First-principles data

| crystal | space group | case | method | remark | VBM depth below vacuum [eV] | experimental value |
|---|---|---|---|---|---|---|
| AlGaNP | P3m1, #156 | (11-20) facet, 5.3 Å thick | DFT (LDA) | - | 5.61 | - |
| zinc-blende AlP | F-43m, #216 | (110) facet, 9.7 Å thick | DFT-r2SCAN | - | 5.97 | - |
| CuPt-ordered In<sub>0.5</sub>Ga<sub>0.5</sub>As | - | (11-20) facet, 10.6 Å thick | PBEsol+D3 | - | 4.94 | - |
| ordered Ga<sub>0.75</sub>Al<sub>0.25</sub>As | Cm, #8 | (010) facet, 4.1 Å thick | HSE06@PBE | - | 5.98 | - |
| In2BAs3 | P3m1 | (11-20) surface, 4.0 Å film | PBEsol+D3 | - | 5.15 | - |
| Ba2PCl | R-3m | (11-20) surface, 6.9 Å film | DFT-PBE | - | 2.22 | - |
| ordered W<sub>0.5</sub>Mo<sub>0.5</sub>S<sub>2</sub> | Cm, #8 | isolated sheet, 2L | HSE06@PBE | doubtful | 5.55 | - |
| Janus SnSSe | P3m1, #156 | isolated sheet, 2L | r2SCAN+D3(BJ) | doubtful | 6.18 | - |
| ordered GaSe<sub>0.25</sub>S<sub>0.75</sub> | Cm, #8 | isolated sheet, 2L | HSE03 | doubtful | 6.27 | - |
| KCaCO3F | - | (11-20) film, about 8 Å thick, with Se for the outermost O | DFT-PBEsol | - | 5.08 | - |
| TiO<sub>2</sub>-II | - | (001) facet, 9.9 Å thick | DFT-PBE | - | 6.99 | TiO2 (P42/mnm): ionisation energy = 7.57 eV (single crystal, (001) face, UPS work function plus XPS valence-band edge) |
| KO4Cl | - | (001) film, about 7 Å thick | HSE06@PBE | - | 8.82 | - |
| MoHfO<sub>5</sub> | Cm, #8 | (010) facet, 3.8 Å thick | DFT-PBEsol | - | 6.81 | - |
| HfO<sub>2</sub> | P4<sub>2</sub>/nmc, #137 | (100) facet, 8.9 Å thick | PBE0@PBE | - | 6.67 | - |
| rock-salt RbBr | - | (110) facet, 9.9 Å thick | DFT-r2SCAN | - | 5.72 | - |
| WTe<sub>2</sub> | - | isolated sheet, in-plane strain ε<sub>xx</sub> = ε<sub>yy</sub> = +1% | DFT-HSE06 | - | 5.00 | - |
| Bi<sub>2</sub>S<sub>3</sub> | R-3m, #166 | isolated sheet, 3L | HSE06@PBE | - | 6.49 | - |
| MoW<sub>2</sub>S<sub>3</sub>Se<sub>3</sub> | Cm, #8 | isolated sheet, 2L | PBE+D3(BJ) | doubtful | 4.82 | - |
| Bi<sub>3</sub>SbTe<sub>6</sub> | - | neutral missing Te atom (site 1 of 6) in a sheet, 20-atom supercell | DFT-r2SCAN | - | 5.07 | - |
| rutile SnO<sub>2</sub> | P4<sub>2</sub>/mnm, #136 | (001) facet, 4.8 Å thick | DFT-PBEsol | - | 6.25 | SnO2 (P42/mnm): ionisation energy = 7.9 eV |
| MnCa<sub>3</sub>O<sub>4</sub> | C2/m, #12 | (010) facet, 8.3 Å thick | PBE+U | - | 2.06 | - |
| ordered In<sub>0.5</sub>Ga<sub>0.5</sub>S | P-3m1, #164 | isolated sheet, 3L | r2SCAN+rVV10 | doubtful | 6.00 | - |
| SiO2 | - | (001) film, about 9 Å thick, with S for the outermost O | SCAN | - | 7.38 | - |
| NbLiO<sub>3</sub> | C2/c, #15 | (001) facet, 14.7 Å thick | WC | - | 5.94 | - |
| InSb | - | (110)-oriented slab, approximately 12 Å thick | DFT-PBE | - | 4.53 | - |
| ordered SrHf<sub>0.5</sub>Zr<sub>0.5</sub>O<sub>3</sub> | I4/m, #87 | (100) facet, 8.6 Å thick | DFT-PBEsol | - | 5.88 | - |
| ordered Sn<sub>0.5</sub>Si<sub>0.5</sub>O<sub>2</sub> | Cmmm, #65 | (010) facet, 9.8 Å thick | DFT-PBEsol | - | 7.00 | - |
| AlYScN<sub>3</sub> | P3m1, #156 | (11-20) facet, 4.7 Å thick | DFT (LDA) | - | 3.70 | - |
| 2H-WSSe | - | isolated sheet, 3L | HSE06@PBE | doubtful | 3.86 | - |
| Al2O3 | R3m | (11-20) surface, 9.0 Å film | DFT-HSE06 | - | 7.75 | - |
| Mg2SnS3 | P-3m1 | (10-10) surface, 9.8 Å film | HSE06@PBE | - | 4.64 | - |
| As<sub>2</sub>Se<sub>3</sub> | - | neutral missing As atom in a sheet, 30-atom supercell | HSEsol | doubtful | 5.61 | - |